Calculated properties

Task: estimate the r²SCAN+rVV10 result for LaAu₃Te₃ [R3̄].
Answer: electron occupation of the 5d subshell per lanthanum atom 2.0, occupied La 5d band center relative to the Fermi level -3.33 eV, electron occupation of the 4f subshell per lanthanum atom 0.2, occupied La 4f band center relative to the Fermi level -1.94 eV, electron occupation of the 5d subshell per gold atom 9.7 and occupied Au 5d band center relative to the Fermi level -4.48 eV

Q: What does DFT (r2SCAN) give for NbZnAl [Amm2]?
A: The real relative permittivity (n² − k²) at 633 nm is 4.8 and the optical dielectric constant (imaginary part, 633 nm) is 25.

Q: What does DFT (r2SCAN) give for ZrTiNi₂Sn₂ [Pm]?
A: The second-order elastic constant C44 is 71.1 GPa, the second-order elastic constant C55 is 71.6 GPa, the second-order elastic constant C66 is 87.0 GPa, the second-order elastic constant C15 is 0.1 GPa, the second-order elastic constant C25 is 0.0 GPa and the second-order elastic constant C35 is -0.1 GPa.

Q: What does DFT (r2SCAN) give for Ti₃GaN [P4/mbm]?
A: The net magnetization is 0.08 μB/atom.

Task: estimate the DFT (r2SCAN) result for Ti₄Cr₉ [R3̄m].
Answer: cell volume per atom 13.2 A^3/atom

Q: What does DFT (r2SCAN) give for Eu2Si2O7 [P21/c]?
A: The shortest Si–O bond length is 1.61 Å and the shortest Eu–O bond length is 2.30 Å.

Task: estimate the r²SCAN+rVV10 result for Y6Pt2Te3Se [C2/m].
Answer: dip position in the reflection spectrum 730 nm and reflectivity at the bottom of the spectral dip 17 %

Task: estimate the DFT (r2SCAN) result for Nb₃Ru₅B₂ [P4/mbm].
Answer: interband contribution to ε_2 at 3 eV 33 and interband contribution to ε_2 at 5 eV 17

Task: estimate the hybrid DFT (HSE06) result for fergusonite LaNbO₄.
Answer: calculated energy band gap 5.37 eV
When it is measured, the optical gap is 4.35 eV (from a fit that allows for excitons, at an unstated temperature, by diffuse reflectance, on a powder).

Task: estimate the DFT (r2SCAN) result for LuNiSi3 [Cmmm].
Answer: unscreened plasma energy of the conduction electrons 4.40 eV, smallest eigenvalue of the unscreened plasma frequency tensor 2.69 eV, lowest plasmon energy ħω_pl 17.96 eV, fraction of incident sunlight absorbed by an opaque specimen 47 %, daylight transmittance of a 10 nm film 22 % and spectral width of the hyperbolic regime 0.00 eV

Q: What does DFT (r2SCAN) give for Ti2PdIn [P4/mmm]?
A: The 450 nm reflectance is 52 %, the 550 nm reflectance is 49 %, the 633 nm reflectance is 53 % and the 650 nm reflectance is 54 %.

Task: estimate the r²SCAN+U result for A-site-ordered perovskite YCu₃Co₄O₁₂.
Answer: electron occupation of the 2p subshell per oxygen atom 5.0 and occupied O 2p band center relative to the valence band maximum -3.46 eV

Q: What does DFT (r2SCAN) give for CaAg₄Si₂ [Cmmm]?
A: The unscreened plasma energy of the conduction electrons is 6.07 eV, the smallest eigenvalue of the unscreened plasma frequency tensor is 5.59 eV, the lowest plasmon energy ħω_pl is 11.23 eV, the localized surface plasmon resonance quality factor −ε_1/ε_2 at 633 nm is 0.50, the fraction of incident sunlight absorbed by an opaque specimen is 36 % and the daylight transmittance of a 10 nm film is 39 %.

Task: estimate the DFT (r2SCAN) result for Mg4Ag5Au [C2/m].
Answer: unscreened plasma energy of the conduction electrons 7.78 eV, smallest eigenvalue of the unscreened plasma frequency tensor 7.59 eV, lowest plasmon energy ħω_pl 7.78 eV, localized surface plasmon resonance quality factor −ε_1/ε_2 at 633 nm 1.2, fraction of incident sunlight absorbed by an opaque specimen 16 % and daylight transmittance of a 10 nm film 29 %

Q: What does r²SCAN shifted to the HSE06 gap give for orthorhombic perovskite MgTiO₃?
A: The refractive index n_a at 589 nm is 2.33, the index of refraction for b-polarized light (589 nm) is 2.29 and the index of refraction along c at a wavelength of 589 nm is 2.30.
Experimentally, MgTiO3 (geikielite, R-3) has a refractive index of 2.31 (at 589 nm, in the basal plane) and a refractive index of 1.95 (single crystal, along c, natural mineral).

Q: What does DFT (r2SCAN) give for Sc6PtAs2 [P-62m]?
A: The intraband plasma frequency is 2.16 eV, the √⟨v_F²⟩ is 2.36 ×10⁵ m/s, the electrical resistivity times electron MFP is 26.4 ×10⁻¹⁶ Ω m², the smallest intraband plasma frequency is 1.42 eV, the maximum plasma energy ħω_p is 3.16 eV and the ρ_0λ along the best axis is 12.7 ×10⁻¹⁶ Ω m².